{"compound": "rock-salt cadmium oxide", "measured": "density = 8.2 g/cm³ (rock-salt), cohesive energy = 148 kcal/mol (six-coordinate structure)", "method": "r²SCAN", "crystallographic density Dx [g/cm3]": 8.18, "decomposition energy (negative if stable) [meV/atom]": -339, "atomisation energy per atom [eV/atom]": 3.21}
{"compound": "Au1 H3 Na2", "space_group": "Immm, no. 71", "method": "r²SCAN", "ΔEf [eV/atom]": -0.15}
{"compound": "Rb2O3", "space_group": "I-43d", "measured": "volume = 20.03 Å³/atom (diffraction)", "method": "PBE", "volume per atom [Å3/atom]": 20.7}
{"compound": "Al3 Cs2 F12 Li1", "space_group": "R-3m, no. 166", "method": "an optimally tuned hybrid with spin-orbit coupling", "calculated band gap [eV]": 13.30}
{"compound": "Au3 B1 O3", "space_group": "R-3c, no. 167", "method": "r²SCAN", "shear modulus G [GPa]": 24, "elastic modulus (E) [GPa]": 65}
{"compound": "F6 Fe1 In1", "space_group": "R-3, no. 148", "method": "r²SCAN", "maximum local moment m_max [Bohr magnetons]": 4.05, "net magnetization [T]": 0.00, "energy gain of the FM state over the most stable alternative spin configuration [meV per magnetic atom]": -6}
{"compound": "Sr2NH2(NH2)", "space_group": "Imm2", "method": "r²SCAN", "net magnetization [μ_B/atom]": 0.00}
{"compound": "Bi1 Cl12 Cs4 Sb1", "space_group": "R-3m, no. 166", "method": "r²SCAN", "r2SCAN electronic dielectric constant": 4.34}
{"compound": "half-Heusler ScRhTe", "method": "PBE", "ΔEf [eV/atom]": -1.07}
{"compound": "Al1 Mg1 N3 Si1", "space_group": "P21, no. 4", "method": "PBEsol, quasi-harmonic to first order", "PBEsol coefficient of linear thermal expansion (CLTE) at 300 K, averaged over the three axes [×10⁻⁶ K⁻¹]": 3.8, "PBEsol mean coefficient of linear thermal expansion (CLTE) between 300 and 1000 K [×10⁻⁶ K⁻¹]": 5.7, "mode-averaged Grüneisen parameter at 300 K calculated with the PBEsol functional": 0.86}
{"compound": "Cs1 Sb1 Se2", "space_group": "P21/c, no. 14", "method": "HSE06", "calculated min. direct gap [eV]": 2.19}
{"compound": "Al1 Mo1 O3", "space_group": "R-3, no. 148", "method": "r²SCAN", "ΔEf [eV/atom]": -2.55}